Calculated properties

Compound & Space group & Functional & Remark & Net moment [μB per atom] & experiment \\
\hline
Li2MnP2 & No. 122 & r2SCAN & - & 0.60 & - \\
BiIBrCl & No. 62 & r²SCAN+D4 & - & 0.00 & - \\
SrZnSiSe4 & I222 & r²SCAN+rVV10 & - & 0.00 & - \\
SrLuScO4 & No. 36 & r2SCAN & - & 0.00 & - \\
BeHCO & P3m1 & optB86b-vdW & - & 0.00 & - \\
RbTl3Br4 & Pm-3m & r²SCAN+rVV10 & - & 0.00 & - \\
Na2Pt3Se4 & No. 69 & r²SCAN+rVV10 & - & 0.00 & - \\
NaTl2ScF6 & No. 225 & r²SCAN+rVV10 & - & 0.00 & - \\
half-Heusler YNiSb & - & r²SCAN+rVV10 & - & 0.00 & - \\
Cu2Ga2Te3S & No. 5 & r2SCAN & - & 0.00 & - \\
TiOF2 & No. 152 & r2SCAN & - & 0.00 & - \\
Zr3AuN & No. 140 & r²SCAN+rVV10 & - & 0.00 & - \\
TlTe & No. 166 & r²SCAN+rVV10 & - & 0.00 & - \\
La3Cu2 & P4/mbm & r2SCAN & - & 0.00 & - \\
LiTcO3 & No. 221 & r2SCAN & - & 0.00 & - \\
RhPdP3Se & No. 7 & r2SCAN & - & 0.00 & - \\
Pb2SnClF5 & No. 8 & r²SCAN+rVV10 & - & 0.00 & - \\
HfS2 & No. 166 & r²SCAN+D4 & - & 0.00 & - \\
Hg5Sn3 & Cmcm & r2SCAN & - & 0.00 & - \\
LaPdIn & No. 189 & r2SCAN & - & 0.00 & - \\
LiTiGeBO6 & No. 1 & r2SCAN & - & 0.00 & - \\
LiBrF2 & No. 5 & r2SCAN & - & 0.00 & - \\
Ag2SrSiSe4 & I222 & r2SCAN & - & 0.00 & - \\
Mg2SiTe4 & No. 82 & r²SCAN+rVV10 & - & 0.00 & - \\
CsKCdSiS4 & No. 82 & r2SCAN & - & 0.00 & - \\
MgNiN & No. 187 & r²SCAN+rVV10 & the magnetic order is undecided & 0.00 & - \\
Ta4AsTe4 & No. 124 & r²SCAN+rVV10 & - & 0.00 & - \\
LaCoGe2Si & No. 107 & r2SCAN & - & 0.00 & - \\
GdF3 & P63/mmc & r2SCAN & the magnetic order is undecided & 1.75 & GdF3 (Pnma): saturation moment per atom 1.75 μB (powder, 2 K, VSM magnetometry) \\
BiAsO4 & No. 141 & vdW-DF-cx & - & 0.00 & - \\
As8O13 & No. 31 & r²SCAN+D4 & - & 0.00 & - \\
YbCoGa5 & No. 123 & r2SCAN & - & 0.00 & - \\